Computed values

| compound | space group | case | functional | remark | result | experimental value |
|---|---|---|---|---|---|---|
| ordered GeTe0.5Se0.5 | #123 | ε_[110] = -1%, uniaxial | r²SCAN+rVV10 | - | E_strained − E_unstrained 1.481 meV/atom; longitudinal stress in uniaxial tension (+) or compression (−) -1.878 GPa | - |
| IrCuC4 | #65 | same cell size and shape as IrCuO4 | HSE | - | calculated band-gap energy 0.00 eV | - |
| NpCo2Ge2 | #139 | - | rev-vdW-DF2+U+SOC | - | total magnetic moment per atom 0.01 Bohr magnetons per atom | - |
| Ta2VWN4 | P3m1 | - | WC | - | electronic density of states near the Fermi level (within about 0.2 eV) 0.255 states/eV per atom | - |
| Au6In5Bi | R32 | - | r²SCAN | - | electronic density of states near the Fermi level (within about 0.4 eV) 0.348 states/eV per atom | - |
| ZrTa2CrC4 | #160 | - | MACE-MPA-0 (machine-learned potential) | - | heat of formation -0.51 eV/atom | - |
| Ba3NiO4 | #167 | ε_[0001] = +1%, uniaxial | r²SCAN | - | volume 18.5 Å³/atom | - |
| CuBr | #186 | pressure: 3 GPa | HSE | - | calculated band-gap energy 2.24 eV | CuBr (F-43m) at ambient pressure: band gap 3.07 eV |
| Ca2HfGeO6 | #87 | - | GGA-PBEsol | doubtful | hole effective mass (harmonic mean over directions) 2.154 m_0 | - |
| GaAl4BP6 | #156 | same cell size and shape as GaAl4BAs6 | r²SCAN | - | incompressibility 56 GPa | - |
| Ca2MnSbO6 | C2/m | - | DFT-LDA | not the ground state | total magnetic moment per atom 0.40 Bohr magnetons per atom | - |
| Zn4PbGeO8 | #12 | - | HSE | - | volumetric mass density 6.951 g cm⁻³; avg. NN distance r_NN 1.966 Å; a-axis lattice constant 10.59 Å; lattice parameter b 5.993 Å; cell parameter along the c axis 6.202 Å; angle β between the conventional lattice vectors a and c 125.6 ° | - |
| ordered InP0.4Sb0.6 | #71 | - | GAM | doubtful: it includes the strain energy of another functional's geometry | heat of formation 0.36 eV/atom | - |
| SrPb2Te3 | #164 | - | GGA-PBEsol | - | incompressibility 41 GPa | - |
| C11b NbSi2 | - | +4.5% shear deformation between [100] and [001] | vdW-DF-cx | - | electronic density of states near the Fermi level (within about 0.2 eV) 0.325 states/eV per atom; mean carrier speed at the Fermi energy 6.627 10⁵ m/s; E_strained − E_unstrained 16.89 meV/atom; shearing stress 8.177 GPa | - |
| AgCuZnSnSe4 | C2 | I-4 order | HSE12 | - | calculated band-gap energy 1.23 eV | AgCuZnSnSe4 (alloy, I-4): band gap 1.12 eV (film) |
| NaFeP | #129 | pressure: 3 GPa | vdW-DF-cx | - | electronic density of states near the Fermi level (within about 0.2 eV) 0.439 states/eV per atom | - |
| HfZrTiTe6 | Cm | +2% uniaxial strain along [010], other dimensions held | DFT-LDA | - | electronic density of states near the Fermi level (within about 0.2 eV) 0.364 states/eV per atom | - |
| FeS | #187 | - | DFT-LDA | not the ground state | total magnetic moment per atom 0.89 Bohr magnetons per atom | - |
| Ca4FeNi2C5 | #12 | biaxially strained by +3% in the (001) plane | GGA-PBEsol | not the ground state | total magnetic moment per atom 0.15 Bohr magnetons per atom | - |
| ZnS | P3m1 | +1% biaxial strain in the (10-10) plane | Stillinger-Weber (force field) | - | volume 19.9 Å³/atom | unstrained ZnS (4-layer polytype, P63mc): volume 19.81 Å³/atom (diffraction) |
| CsPo | #194 | - | HSE | doubtful: it includes the strain energy of another functional's geometry | heat of formation -0.87 eV/atom | - |
| Ti3NbRu2 | #123 | - | r²SCAN | - | volume 15.4 Å³/atom | - |
| VAg3 | #194 | - | GGA-PBEsol | - | total magnetic moment per atom 0.00 Bohr magnetons per atom | - |